Calculated properties

We ran r2SCAN on rhombohedral ordered Hg0.2Zn0.8Te in No. 160 (remark: without LO-TO splitting) and found that its ω_max(Γ) is 195 1/cm.
We ran r2SCAN on trigonal CsRb2ScP2O8 in No. 164 (remark: without LO-TO splitting) and found that its ω_max(Γ) is 1133 1/cm.
We ran r2SCAN on monoclinic Sr2RuZnO6 in No. 12 (remark: without LO-TO splitting) and found that its ω_max(Γ) is 749 1/cm.
When cubic LiScCu4 in No. 216 is calculated with PBEsol (remark: without LO-TO splitting), the ω_max(Γ) is 343 1/cm.
When orthorhombic Ta5Ru in No. 65 (uniaxial ε_[100] = +4.5%, ε⊥ = 0) is calculated with PBEsol (remark: without LO-TO splitting), the ω_max(Γ) is 186 1/cm.
We ran r2SCAN on ceria (CeO2) ((110) biaxial strain, ε = -4.5%) (remark: without LO-TO splitting) and found that its ω_max(Γ) is 519 1/cm. In the lab, unstrained CeO2 (cubic fluorite, Fm-3m) shows a highest zone-centre phonon of 462 cm⁻¹ (powder, Raman spectroscopy).
We ran HSE06 on Pb3STe2 in Imm2 (on the lattice of Hg3STe2) (remark: doubtful: the cells may differ in a second way, such as a distortion that only some of them made, so their differences needn't come from the stated change; without LO-TO splitting) and found that its ω_max(Γ) is 239 1/cm.
When monoclinic ZnCdSn2P2As2 in No. 5 (+3% [001] uniaxial strain) is calculated with PBEsol (remark: without LO-TO splitting), the ω_max(Γ) is 318 1/cm.
We ran PET-OMat-S (machine-learned potential) on MgMoAu2 in P4/mmm (remark: without LO-TO splitting) and found that its ω_max(Γ) is 231 1/cm.
We ran PET-OMat-S (machine-learned potential) on monoclinic Ca3Cd6BiSb2 in No. 12 (remark: without LO-TO splitting) and found that its ω_max(Γ) is 194 1/cm.
When Rb2AgInCl6 in Fm-3m (on the lattice of Rb2AgGaCl6) is calculated with PBEsol (remark: without LO-TO splitting), the ω_max(Γ) is 330 1/cm.
When tetragonal LaPt2Zn2 in No. 123 is calculated with vdW-DF3-opt2 (remark: without LO-TO splitting), the ω_max(Γ) is 229 1/cm.
We ran PBEsol on Mg3HgTe4 in P-43m (at 4 GPa) (remark: without LO-TO splitting) and found that its ω_max(Γ) is 296 1/cm.
When tetragonal Cr3WSb8 in No. 89 ((110) biaxial strain, ε = -2.4%) is calculated with PET-OMat-S (machine-learned potential) (remark: without LO-TO splitting), the ω_max(Γ) is 280 1/cm.
When B2 MnPd (strained +5.4% in shear between [110] and [001]) is calculated with HSE03 (remark: not the ground state; without LO-TO splitting), the ω_max(Γ) is 218 1/cm.
We ran r2SCAN on 2H-silver aluminate ((11-20) biaxial strain, ε = +1.5%) (remark: without LO-TO splitting) and found that its ω_max(Γ) is 786 1/cm. In the lab, unstrained AgAlO2 (3-layer polytype, R-3m) shows a highest zone-centre phonon of 711 cm⁻¹ (powder, Raman).